Simulation summary

* AsSbSTe$_{2}$, neutral S vacancy (V$_{S}$) in a sheet, +1.5% equibiaxial in-plane strain on a 35-atom cell, with the pure elements as reservoirs: DFT (PBE) (remark: doubtful: it includes the strain energy of another functional's geometry) formation energy 1.07 eV
* monoclinic Li$_{2}$Ga$_{2}$TaVS$_{8}$ in No. 12: DFT (PBEsol) near-Fermi-level density of states (DOS, window half-width ≈ 0.4 eV) 0.296 states/eV per atom, spin polarization near E$_{F}$ 63.45 %, highest spin magnetic moment among all atomic sites 1.472 Bohr magnetons
* Zr2SiGe in P21/m, (010) surface, 3.9 Å film: rev-vdW-DF2 computed band gap E$_{g}$ 0.00 eV
* Fe2CoNiB2 in Fmm2: PET-OMat-S (machine-learned potential) average volume per atom 8.8 Å³/atom
* rhombohedral scandium aluminum antimonide (ScAlSb$_{2}$) in No. 160, Ca at the Sc position (Ca$_{Sc}$), 1-in-7 replacement: hybrid DFT (HSE06) (remark: doubtful) total spin moment per cell 1 Bohr magnetons
* orthorhombic chromium boride (CrB$_{4}$) in No. 58: PET-OMat-S (machine-learned potential) average volume per atom 7.4 Å³/atom; vs observed: CrB4 (Immm): volume 7.45 Å³/atom (diffraction)
* monoclinic ruthenium oxide (Ru$_{2}$O$_{3}$) in No. 15, F at the O position (F$_{O}$) (site 2 of 2), 16.7% F doping: DFT (PBE) near-Fermi-level density of states (DOS, window half-width ≈ 0.4 eV) 0.608 states/eV per atom
* (11-20) hexagonal Ti surface in No. 191, 6.8 Å slab: DFT (PBEsol) surface energy per unit area 2.31 J m⁻²; vs observed: Ti (phase not stated): mean surface energy 1.69 J/m² (at melting point)
* rhombohedral gallium sulfide (GaS) in No. 166, Zn at the Ga position (Zn$_{Ga}$), 1-in-14 replacement: vdW-DF-C09 (remark: doubtful: it includes the strain energy of another functional's geometry) substitution energy E$_{sub}$ 0.94 eV
* (110) Cu surface, 13.9 Å slab: DFT (LDA) electron work function 4.57 eV; vs observed: work function 4.45 eV (fcc, (110) face)
* ZnCdSe2 in R3m, (11-20) surface, 8.3 Å film: PET-OMat-S (machine-learned potential) surface energy per unit area 0.24 J m⁻²
* orthorhombic magnesium copper phosphide (MgCuP) in No. 62, neutral Cu vacancy (V$_{Cu}$), 24-atom simulation cell, with respect to the elemental phases: DFT (r2SCAN) formation energy 0.34 eV
* RhPt in R-3m, neutral H interstitial, 32-atom cell: DFT (PBEsol) near-Fermi-level density of states (DOS, window half-width ≈ 0.4 eV) 1.502 states/eV per atom
* half-Heusler TiPtGe: DFT (PBEsol) E$_{form}$ -0.90 eV/atom
* WMoO6 in P4/nmm, Nb substituting for Mo, 1 in 4: DFT (r2SCAN) substitution energy E$_{sub}$ -0.91 eV
* titanium nitride (TiN), (001) facet, 12.6 Å slab: PW91 (remark: doubtful: it includes the strain energy of another functional's geometry) surface energy per unit area 1.14 J m⁻²